tetragonal HgSb2 in I4122, no. 98 by HSE12s -> volume per atom 32.3 A^3/atom
rhombohedral Ga7P2As2Sb3 in R3m, no. 160 by HSE -> volume per atom 24.7 A^3/atom
hexagonal Zr2WN in P63/mmc, no. 194 by MS-PBEl -> volume per atom 15.9 A^3/atom
trigonal SrGeSO6 in P312, no. 149 by PBEsol+D3(BJ) -> formation energy from the elements -1.91 eV atom⁻¹
rhombohedral SnSiO3 in R-3, no. 148 by r²SCAN -> crystal density 4.633 g/cm³, mean nearest-neighbour (NN) spacing 1.848 angstrom, unit-cell parameter a 4.704 angstrom, c 21.86 angstrom, mean distance between the tin site and the 3 closest atoms 2.129 angstrom
Nb6As5P in P-62m by r²SCAN -> average DOS within approximately ±0.4 eV of the Fermi level 0.279 states/eV per atom
tetragonal Y2CuSn in P4/mmm, no. 123 by WC (remark: doubtful: it includes the strain energy of another functional's geometry) -> formation energy from the elements -0.47 eV atom⁻¹
hexagonal Pt2Te in P63/mmc, no. 194, +4.5% uniaxial deformation along [1-100], cell otherwise fixed by HSE -> average DOS within approximately ±0.2 eV of the Fermi level 0.441 states/eV per atom, ΔE vs. the undeformed cell 25.11 meV atom⁻¹, σ (uniaxial, tension positive) 8.930 GPa
Hf3TiO8 in C2/m by GGA-PBEsol (remark: without LO-TO splitting) -> highest phonon wavenumber at q = 0 (without LO–TO splitting) 792 1/cm
monoclinic TaMo5 in P2/m, no. 10, under uniaxial strain of -2% in the [100] direction by EAM (force field) (remark: without LO-TO splitting) -> highest phonon wavenumber at q = 0 (without LO–TO splitting) 273 1/cm
CsCl-type MnPd, (110) biaxial strain, ε = -2% by HISS (remark: not the ground state) -> volume per atom 15.5 A^3/atom [expt.: unstrained MnPd (Pm-3m): volume = 15.63 Å³/atom (diffraction)]
hexagonal NbV3Au3 in P6mm, no. 183 by DFT-LDA (remark: not the ground state; doubtful: it includes the strain energy of another functional's geometry) -> energy of mixing ΔE_mix (reference states: Nb4Au3 and V4Au3, both in space group P6/mmm) 48.67 meV atom⁻¹
Pd2Si in P-62m by r²SCAN -> min. optical phonon freq. at Γ (imag. as negative) 37.98 1/cm
BaAgSeF in P4/nmm by DFT-LDA (remark: without LO-TO splitting) -> highest phonon wavenumber at q = 0 (without LO–TO splitting) 276 1/cm
Mg4ZnO5 in R-3m, -0.8% biaxial strain in the (0001) plane by HSE -> theoretical band-gap energy 5.37 eV
tetragonal ordered CdS0.25Se0.5Te0.25 in P-4m2, no. 115 by WC -> hole conductivity effective mass (directional harmonic mean) 0.161 m₀
MoAu3 in P63/mmc, on the lattice of MoIr3 by HSE -> average DOS within approximately ±0.2 eV of the Fermi level 0.498 states/eV per atom
monoclinic Rb2CdThSe4 in P2/m, no. 10 by GGA-PBEsol -> hole conductivity effective mass (directional harmonic mean) 0.625 m₀, modulus of rigidity (Hill average) 14.70 GPa, modulus of elasticity (Hill average) 38.69 GPa, Poisson's ratio (Hill) 0.316, longitudinal sound speed in the polycrystalline material 3.107 km s⁻¹
tetragonal Na2AgAsTe4 in I-4, no. 82 by GGA-PBEsol -> theoretical lowest direct band-gap energy E_dir 0.429 eV
trigonal Ca3EuSn8 in P-3m1, no. 164 by PBEsol+SOC -> theoretical band-gap energy 0.00 eV
monoclinic ordered Cs1.5Rb0.5PdTe2 in C2, no. 5 by vdW-DF-C09 -> energy of mixing ΔE_mix (reference states: Cs2PdTe2 and Rb2PdTe2, both in space group Immm) 2.612 meV atom⁻¹
tetragonal Pb4GeS3Se2 in I4mm, no. 107 by HSE -> theoretical band-gap energy 0.98 eV
LiF in P63/mmc by GGA-PBEsol -> min. optical phonon freq. at Γ (imag. as negative) 238.7 1/cm, average high-frequency dielectric constant 1.937, long-wavelength index of refraction (isotropic average) 1.392, n_e − n_o 0.006 [expt.: LiF (Fm-3m): refractive index = 1.36 (at 3500 nm); LiF (cubic, Fm-3m): electronic permittivity = 1.9]
D1a WNi4 by GGA-PBEsol -> average DOS within approximately ±0.4 eV of the Fermi level 0.997 states/eV per atom, modulus of rigidity (Hill average) 107.2 GPa, modulus of elasticity (Hill average) 283.2 GPa, second-order elastic constant C11 372.6 GPa, second-order elastic constant C12 194.0 GPa, second-order elastic constant C13 224.0 GPa [expt.: WNi4 (alloy, Fm-3m): Young's modulus = 253 GPa (film, nanoindentation)]